Calculated properties

The (101̄0) surface of CsKNa₂Te₂ (space group No. 164) (9.3 Å film) was studied in HSE12, where its calculated Eg equals 2.19 eV. Within HISS, CoRu₃GeSi₃ (space group No. 146) is found to have a calculated Eg of 0.00 eV. A neutral ytterbium vacancy (site 3 of 3) in Yb₅Ag₃ (space group No. 69) (32-atom cell) was studied in HSEsol, where its density of states within about 0.4 eV of the Fermi energy equals 0.515 states/eV per atom. Within HSE06 hybrid DFT, Ta5Nb3C4 (space group Cm) is found to have a density of states within about 0.4 eV of the Fermi energy of 0.207 states/eV per atom. Yttrium substituting for zirconium in ZrNiGa (space group No. 189) (1 in 9) was studied in r2SCAN+SOC (remark: doubtful: it includes the strain energy of another functional's geometry), where its energy of substitution equals 0.20 eV. Within HSE06 hybrid DFT, a (110) film of TiV2Mo (about 9 Å thick, with Zr for the outermost Ti) is found to have a calculated Eg of 0.00 eV. Within r2SCAN+D3(BJ), a 2D sheet of ZrTiS₄ (space group No. 10) (1 layer) (remark: doubtful) is found to have an electron band mass of 0.50 mₑ. A 2D sheet of Nb₂AgF₁₂ (space group No. 2) (1 layer) was studied in r2SCAN-L (remark: doubtful: it includes the strain energy of another functional's geometry), where its ΔHf equals -2.79 eV atom⁻¹. Within mBEEF, a neutral palladium vacancy (site 2 of 2) in Pd₂F₅ (space group No. 2) (28-atom cell, F-rich) (remark: doubtful: it includes the strain energy of another functional's geometry) is found to have an E_f of -3.84 eV. Ca₂V₂O₇ (space group No. 12) was studied in GW (G0W0 from PBE), where its calculated direct band gap equals 6.053 eV. In the lab, Ca2V2O7 (P-1) shows a band gap of 2.67 eV (powder, UV-visible absorption edge). Zr₆C₅O (space group No. 12) was studied in MACE-MPA-0 (machine-learned potential), where its bulk modulus B0 equals 251 GPa. Within r2SCAN meta-GGA, a neutral oxygen vacancy (next to 2 Hf) in SrSnHf₂O₆ (space group No. 146) (30-atom cell, from the pure elements) is found to have an E_f of 6.65 eV. The (010) surface of FeCo₅ (space group No. 65) (5.3 Å film) was studied in SevenNet-0 (machine-learned potential), where its γ_surf equals 2.26 J/m2. Within r2SCAN meta-GGA, neutral antisite calcium on the platinum sublattice in Ca₂PtNiN (space group No. 123) (30-atom cell) is found to have a density of states within about 0.4 eV of the Fermi energy of 0.441 states/eV per atom. The (100) surface of LaRhPdSbAs (space group P4/nmm) (4.5 Å film) was studied in r2SCAN+SOC, where its density of states within about 0.2 eV of the Fermi energy equals 0.479 states/eV per atom. The (101̄1) surface of Co₂AgSn₄ (space group No. 166) (3.6 Å film) was studied in DFT (PBEsol), where its γ_surf equals 0.97 J/m2. Ba₃PbCu₄Te₈ (space group No. 107) was studied in HSE06 hybrid DFT (remark: doubtful: it includes the strain energy of another functional's geometry), where its excess enthalpy over a mechanical mixture of P4/nmm BaCuTe₂ and P4/nmm PbCuTe₂ equals -5.698 meV/atom. Within PET-OMat-S (machine-learned potential), MoRh2Co (space group I4/mmm) is found to have a ΔHf of -0.13 eV atom⁻¹. Within r2SCAN+D3(BJ)-ATM+SOC, SnHg3Se4 (space group I-42m) (remark: doubtful: the gap is so narrow that the bands may be inverted) is found to have an electron band mass of 0.24 mₑ. Within r2SCAN meta-GGA, KSnH (space group P21/m) is found to have a unit cell dimension a of 5.440 angstrom, a b of 4.621 angstrom, a c-axis length of 7.136 angstrom, a crystallographic density Dx of 3.176 g/cm^3, an avg. NN distance rNN of 2.108 angstrom and a conventional unit-cell parameter β of 112.2 deg. Within r2SCAN+SOC, the (11-20) surface of PtSbSe (space group P3m1) (3.9 Å film) is found to have an E_vac − EF of 4.85 eV. The (112̄0) surface of GaAl₃P₂As₂ (space group No. 156) (9.8 Å film) was studied in HISS, where its ionization energy equals 6.13 eV. The (101̄0) surface of HfOsAs (space group No. 189) (22.5 Å film) was studied in optB88-vdW, where its density of states within about 0.2 eV of the Fermi energy equals 0.540 states/eV per atom. Within r2SCAN meta-GGA, a neutral lanthanum vacancy in KLaFe₂O₆ (space group No. 123) (40-atom cell) (remark: doubtful) is found to have a net spin magnetisation per cell of 30.56 Bohr magnetons.